crystal; symmetry; experiment; method; remark; mean atomic volume [Å³/atom]
ScZr3N; Cmcm; -; PET-OMat-S (machine-learned potential); -; 19.3
gamma-Ge3N4; -; -; MACE-MPA-0 (machine-learned potential); -; 10.3
Ga2AlInO6; R3; -; PBE; -; 10.4
In2Al2Se3Te3; Pm; -; PBE+D3(BJ); -; 27.0
antifluorite Li2Se; -; volume = 18.05 Å³/atom (diffraction); PET-MAD-S 1.6 (machine-learned potential); -; 17.9
Ti2NbCN2; Immm; -; PBE; -; 10.2
Hf4ZrC4N; Imm2; -; rev-vdW-DF2; -; 12.4
ordered BaSe0.75S1.25; P1; -; LDA; -; 28.6
tetragonal CsHF2; -; -; PBEsol; -; 18.0
InGaAlSb2As; C2; -; PBEsol; -; 28.6
CaV2As2; P-3m1; -; PBE; -; 19.7
ilmenite CdTiO3; R-3; volume = 11.85 Å³/atom (diffraction); PBEsol; -; 11.8
CdMnSeTe; R3m; -; PET-OMat-S (machine-learned potential); not the ground state; 30.7
Sr3MgSe4; Pm-3m; -; rev-vdW-DF2; -; 29.1
HfZr3O8; I-42m; -; PBEsol; -; 11.0
B3InP2As2; P1; -; PBEsol; -; 15.4
Ca3Pb; Pm-3m; -; PBE; -; 32.8
ordered Sn0.75Ge0.25O2; P2; -; PBEsol; -; 11.3
ordered Hf0.75Ti0.25O2; Immm; -; PBE; -; 12.2
Li2ZrMoO6; R-3; -; MACE-MPA-0 (machine-learned potential); -; 11.4
Mg3Cd3SeS5; P31m; -; LAK; -; 25.2
face-centered cubic Au; -; volume = 16.96 Å³/atom (diffraction); PBEsol; -; 17.0
YTaBr2Cl6; P1; -; PBE+D3(BJ); -; 29.3
Ga5AlSbP5; Cm; -; PBE; -; 22.2